{"compound": "Rb2GeS3", "space_group": "C2/m", "system": "Br incorporated on the S sublattice (Br_S) (site 1 of 3), 16.7% Br-doped", "method": "PBEsol0", "remark": "doubtful", "computed widest gap near the Fermi level [eV]": 1.618}
{"compound": "Sc2InN3", "space_group": "P-3m1", "system": "Pb incorporated on the In sublattice (Pb_In), 1 of 6 replaced", "method": "GGA-PBE", "computed widest gap near the Fermi level [eV]": 0.259, "computed gap between filled and empty levels [eV]": 0.000}
{"compound": "Ga2PAs", "space_group": "R3m", "system": "neutral Ga-on-P antisite (site 2 of 2), 32-atom cell", "method": "LDA", "computed widest gap near the Fermi level [eV]": 0.214, "computed gap between filled and empty levels [eV]": 0.000, "observed": "undoped GaP0.5As0.5 (alloy, F-43m): band gap = 2.05 eV"}
{"compound": "InS", "space_group": "Pnnm", "system": "Cd incorporated on the In sublattice (Cd_In), 1 of 16 replaced", "method": "GGA-PBEsol", "computed widest gap near the Fermi level [eV]": 0.435, "computed gap between filled and empty levels [eV]": 0.000, "observed": "undoped InS (orthorhombic, Pnnm): band gap = 2.07 eV (4.2 K)"}
{"compound": "ordered Ga0.8Al0.2As", "space_group": "I-4", "method": "WC", "computed widest gap near the Fermi level [eV]": 0.427, "computed gap between filled and empty levels [eV]": 0.427, "observed": "Ga0.8Al0.2As (alloy, F-43m): band gap = 1.7 eV (film, host layers of quantum well solar cell)"}
{"compound": "Mg4H2O5", "space_group": "P-3m1", "system": "neutral O monovacancy (V_O) (site 2 of 3), supercell size: 44 atoms", "method": "r2SCAN0", "computed widest gap near the Fermi level [eV]": 7.962, "computed gap between filled and empty levels [eV]": 7.962}
{"compound": "Li2In2SeS3", "space_group": "C2", "system": "neutral Se monovacancy (V_Se), supercell size: 48 atoms", "method": "r²SCAN", "computed widest gap near the Fermi level [eV]": 2.522, "computed gap between filled and empty levels [eV]": 2.522}
{"compound": "SnGe2N4", "space_group": "Imma", "method": "HSE", "computed widest gap near the Fermi level [eV]": 1.718, "computed gap between filled and empty levels [eV]": 1.718}
{"compound": "ordered GaP0.75As0.25", "space_group": "Amm2", "method": "r²SCAN", "computed widest gap near the Fermi level [eV]": 1.673, "computed gap between filled and empty levels [eV]": 1.673, "observed": "GaP0.75As0.25 (alloy, F-43m): band gap = 2.12 eV (300 K, indirect, single-crystal epitaxial film, optical measurement)"}
{"compound": "Mg4CdZnO6", "space_group": "P-3m1", "method": "HSE06@PBE", "computed widest gap near the Fermi level [eV]": 3.944, "computed gap between filled and empty levels [eV]": 3.944}
{"compound": "GeSi7C8", "space_group": "P3m1", "system": "Ga substituting for Si (site 6 of 7), 4.76% Ga", "method": "HSE", "computed widest gap near the Fermi level [eV]": 2.545, "computed gap between filled and empty levels [eV]": 0.000}
{"compound": "rutile-type ZrO2", "method": "HSE06@PBE", "computed widest gap near the Fermi level [eV]": 5.566, "computed gap between filled and empty levels [eV]": 5.566, "observed": "ZrO2 (P21/c): band gap = 5.5 eV"}
{"compound": "clausthalite (PbSe)", "system": "Ge incorporated on the Pb sublattice (Ge_Pb), 1 of 16 replaced", "method": "GGA-PBEsol", "computed widest gap near the Fermi level [eV]": 0.219, "computed gap between filled and empty levels [eV]": 0.219, "observed": "undoped PbSe (Fm-3m): band gap = 0.27 eV (powder, diffuse reflectance)"}
{"compound": "spinel ZnGa2O4", "space_group": "Fd-3m", "method": "r²SCAN", "computed widest gap near the Fermi level [eV]": 2.888, "computed gap between filled and empty levels [eV]": 2.888}
{"compound": "ordered MoS1.5Se0.5", "space_group": "P3m1", "method": "HSE03", "computed widest gap near the Fermi level [eV]": 1.062, "computed gap between filled and empty levels [eV]": 1.062, "observed": "MoS1.5Se0.5 (alloy, P63/mmc): optical gap = 1.79 eV (1 layer, photoluminescence)"}
{"compound": "ScAlN2", "space_group": "P3m1", "system": "C substituting for N (next to 1 Al and 3 Sc), 1 in 18", "method": "HSE", "computed widest gap near the Fermi level [eV]": 3.111, "computed gap between filled and empty levels [eV]": 0.000, "net spin moment of the cell [μB]": 1, "largest spin moment on one atom [μB]": 0.446}